Computed values

r2SCAN+D3(BJ)-ATM gives a thin (0001)-oriented layer of gadolinium(III) oxide (roughly 12 Å in thickness, outermost O sites occupied by Se) an ionization energy of 6.6 eV.

DFT (PBEsol) gives AgAl (11-20) in R-3m, No. 166 (7.3 Å thick layer) a surface energy of 1.0 J/m2.

PET-MAD-S 1.6 (machine-learned potential) gives Li3Ag in Pm-3m, No. 221 a volume of 17 Å³/atom.

HSE06@PBE predicts that a 2D sheet of Al2SeS in R3m, No. 160 (1 ML) (remark: doubtful) has an ionization energy of 6.5 eV.

PET-OMAD-S (machine-learned potential) gives SnMoO5 in Pmc21, No. 26 a highest zone-centre vibration of the computed cell of 986.8 cm⁻¹.

LDA (VWN) predicts that a 2D sheet of HfSnS2Se2 in P2/m, No. 10 (1 ML) has a density of states within about 0.2 eV of the Fermi level of 0.206 states/eV per atom.

r2SCAN meta-GGA gives the neutral point defect V_O in Ba2ZrTiO6 in Fm-3m, No. 225 (40-atom simulation cell) (remark: doubtful: the moment doesn't fit the electron count, so bands are partly filled on this k-mesh) a net spin moment of the cell of 1.333 μB and a largest spin moment on one atom of 0.171 μB.

r2SCAN meta-GGA gives cubic Laves phase ZrZn2 a lattice constant a of 7.346 Å. As measured, ZrZn2 (Fd-3m) has a = 7.393 Å.

DFT-LDA predicts that As substituting for O (site 1 of 4) in SrZrNb2O8 in C2 (12.5% As) has a calculated widest gap near the Fermi level of 1.039 eV and a calculated gap between filled and empty levels of 0.000 eV.

RPBE predicts that the point defect Hf_Ti in D022 titanium trialuminide (1 of 9 replaced) has a density of states within about 0.4 eV of the Fermi level of 0.429 states/eV per atom.

r2SCAN+D3(BJ) gives a sheet of Bi3SbS2TeSe3 in Cm (1 layer) (remark: doubtful) an ionization energy of 6.2 eV.

DFT (PBE) gives B2 iron monoaluminide (110) (10.2 Å thick layer) a mean distance to the nearest neighbour of 2.482 Å, a distance between the film's outermost nuclei of 8.760 Å and a shortest distance between two atoms of 2.416 Å.

DFT (PBE) predicts that Al2Cd (100) in I4/mmm, No. 139 (10.6 Å thick layer) has a density of states within about 0.2 eV of the Fermi level of 0.389 states/eV per atom.

DFT (PBEsol) gives KInTe2 (101) in I4/mcm, No. 140 (11.1 Å thick layer) an electron affinity of 3.6 eV.

DFT (PBEsol) predicts that the (110) surface of BN in F-43m (9.0 Å film) has an ionization energy of 6.7 eV.

DFT (PBEsol) gives VNbN2 (110) in Cmc21, No. 36 (3.9 Å thick layer) a surface energy of 3.0 J/m2.

AM05 gives Pb3Se2Te (010) in C2/c, No. 15 (19.8 Å thick layer) an electron affinity of 4.1 eV.

DFT (PBE) predicts that GaAlNAs (11-20) in P3m1, No. 156 (7.2 Å thick layer) has an ionization energy of 5.0 eV.

DFT (PBE) gives titanium mononitride (10-10) in P63/mmc, No. 194 (10.1 Å thick layer) (remark: doubtful: it includes the strain energy of another functional's geometry) a surface energy of 2.2 J/m2.

DFT (PBEsol) predicts that Pb2SSe (11-20) in R-3m, No. 166 (6.4 Å thick layer) has a surface energy of 0.6 J/m2.

SevenNet-l3i5 (machine-learned potential) predicts that corundum-type titanium sesquioxide (0001) (6.9 Å thick layer) has a surface energy of 1.2 J/m2.

HSEsol predicts that the neutral point defect Zn_Cd (site 3 of 3) in MgCd3Zn2O6 in P3m1, No. 156 (48-atom simulation cell) has a calculated widest gap near the Fermi level of 1.454 eV and a calculated gap between filled and empty levels of 1.454 eV.

DFT (PBE) predicts that the point defect Ga_In in Sc6In2CN in Fm-3m, No. 225 (1 of 8 replaced) has a lattice constant a of 9.001 Å, a mean distance from the doped site to its 12 nearest neighbours of 3.152 Å and a change in volume per atom of -0.663 %.

DFT (PBEsol) gives germanium (111) (slab thickness 13.1 Å, H-passivated) an ionization energy of 4.4 eV.